- 1T-TaS2, sheet, 1 layer: DFT-LDA work function 5.3 eV; vs observed: TaS2 (P-3m1): work function = 5.2 eV
- In2GaAlSe6 (No. 8), sheet, 2 layers: HSE06@PBE (remark: doubtful) ionization potential 5.8 eV
- NaYS2 (R-3m), (11-20) surface, 6.0 Å film: DFT (r2SCAN) calculated lowest direct band-gap energy E_dir 2.036 eV
- Ga2SeS (No. 160): PBE+D3(BJ) calculated Eg 1.1 eV
- (001)-oriented Ti2WSi6 surface (No. 21), 12.9 Å film: DFT (PBEsol) work function 3.8 eV
- Cr3Si-type Mo3Si: DFT (PBE) calculated Eg 0.0 eV; vs observed: band gap = 0 eV (a metal, no gap)
- K2TaNbO6 (P4/mmm), neutral O vacancy (next to 2 Nb), 40-atom cell, from the pure elements: DFT (PBEsol) (remark: doubtful: it includes the strain energy of another functional's geometry) formation energy 4.9 eV
- wurtzite H4NF, neutral Vac_H center (site 1 of 2), 36-atom cell: DFT (r2SCAN) (remark: doubtful) highest spin moment of any atom 0.659 Bohr magnetons
- B27 TiSi: DFT (r2SCAN) density of electronic states g(E) within roughly 0.4 eV on either side of the Fermi level 0.383 states/eV per atom
- InAlAsSb (No. 160), neutral In_Al center, 28-atom cell, from the pure elements: PET-MAD-S 1.6 (machine-learned potential) formation energy 0.1 eV
- Y3BiO4Se2 (No. 38): MACE-MPA-0 (machine-learned potential) V/N 18 Å³ per atom
- Na2S (No. 62), neutral Na_i center, 24-atom cell, S-rich: DFT (PBEsol) formation energy 3.6 eV
- (11-20)-oriented GaSbP6 surface (No. 160), 18.2 Å film: DFT (r2SCAN) (remark: doubtful: it includes the strain energy of another functional's geometry) surface energy 0.3 J/m2
- (001)-oriented fcc In surface, 9.2 Å film: DFT-LDA avg. NN distance rNN 3.251 angstrom, extent of the slab's atomic coordinates along the surface normal 6.926 angstrom, shortest interatomic contact 3.246 angstrom
- 3R-MoS2 (R3m), sheet, 2 layers: PBE+D3(BJ) (remark: doubtful) effective mass of electrons 0.49 mₑ
- B3 TiC, As_C center, 1 in 16: HSE03 (remark: doubtful) net spin magnetisation per cell 0.001 Bohr magnetons, highest spin moment of any atom 0.001 Bohr magnetons
- (11-20)-oriented CaAlAs surface (No. 156), 9.9 Å film: DFT-LDA (remark: doubtful: it includes the strain energy of another functional's geometry) surface energy 0.9 J/m2
- SnBiSbTe4 (R3m), neutral Sn-on-Bi antisite, 28-atom cell: rev-vdW-DF2 average outward relaxation of the first-neighbor shell around the defect -0.005 angstrom, maximum host-atom displacement 0.119 angstrom
- In2Al3P2As3 (R3m), (11-20) surface, 8.1 Å film: DFT (PBE) electron affinity 4.0 eV
- Ba2SrTi3O9 (P4mm), neutral Ba vacancy (site 2 of 2), 30-atom cell, from the pure elements: DFT (r2SCAN) (remark: doubtful: it includes the strain energy of another functional's geometry) formation energy 9.5 eV
- rock-salt TiN (No. 225), O_N center, 1 in 16: DFT (PBE) density of electronic states g(E) within roughly 0.4 eV on either side of the Fermi level 0.423 states/eV per atom
- (10-10)-oriented NbC surface (No. 194), 8.0 Å film: DFT (PBEsol) work function 3.6 eV; vs observed: NbC (Fm-3m): work function = 3.8 eV
- Mn3Ge (No. 221): DFT (PBEsol) lattice parameter along the a axis 3.592 angstrom, crystal density 8.506 g/cm³, avg. NN distance rNN 2.540 angstrom, shortest interatomic contact 2.540 angstrom
- SnGe2N4 (P21/m), (010) surface, 8.1 Å film: PBE0@PBE electron affinity 5.1 eV